We ran GGA-PBE on a (100)-oriented tetragonal Sr<sub>2</sub>ZrTiO<sub>6</sub> surface (space group #87) (5.7 Å thick film) and found that its calculated E<sub>g</sub>^dir is 3.561 eV.
We ran HSE06@PBE on a (010)-oriented orthorhombic PbSnS<sub>2</sub> surface (space group #38) (4.1 Å thick film) (remark: doubtful) and found that its calculated E<sub>g</sub>^dir is 2.057 eV.
We ran HSE on a two-dimensional crystal of rhombohedral MoAsF (space group #160) (2-layer-thick film) and found that its calculated E<sub>g</sub>^dir is 1.902 eV.
We ran HSE06@PBE on a two-dimensional crystal of rhombohedral Sb<sub>2</sub>SeTe<sub>2</sub> (space group #160) (2-layer-thick film) and found that its calculated E<sub>g</sub>^dir is 0.639 eV. As measured, bulk Sb2SeTe2 (R-3m) has a band gap of 0.34 eV (296 K, optical transmission).
When a (11-20)-oriented rhombohedral In<sub>4</sub>AlPAs<sub>4</sub> surface (space group #160) (4.3 Å thick film) is calculated with PBE+D3, the calculated E<sub>g</sub>^dir is 1.939 eV.
When a (001)-oriented rutile SnO<sub>2</sub> surface (8.0 Å thick film) is calculated with HSE06@PBE, the calculated E<sub>g</sub>^dir is 2.168 eV. Experiment gives bulk SnO2 (rutile, P42/mnm) a band gap of 3.8 eV (powder, UV-vis-NIR diffuse reflectance).
When monoclinic Cd<sub>2</sub>As<sub>3</sub>I (space group #15) is calculated with HSE06@PBE, the calculated E<sub>g</sub>^dir is 1.712 eV.
We ran GGA-PBE on the (11-20) surface of Zn2SSe (space group R3m) (5.9 Å film) and found that its calculated E<sub>g</sub>^dir is 2.145 eV.
When a (11-20)-oriented rhombohedral Sb surface (6.6 Å thick film) is calculated with GGA-PBE, the calculated E<sub>g</sub>^dir is 0.433 eV.
We ran HSEsol on γ-CsPbI3 (space group Pnma) and found that its calculated E<sub>g</sub>^dir is 3.209 eV.
We ran HSE06@PBE on a two-dimensional crystal of rhombohedral Sb<sub>2</sub>Se<sub>2</sub>Te (space group #160) (3-layer-thick film) and found that its calculated E<sub>g</sub>^dir is 0.297 eV.
When the (110) surface of diamond-cubic Ge (space group Fd-3m) (4.0 Å film, hydrogen-capped) is calculated with PBE+D3(BJ), the calculated E<sub>g</sub>^dir is 2.124 eV.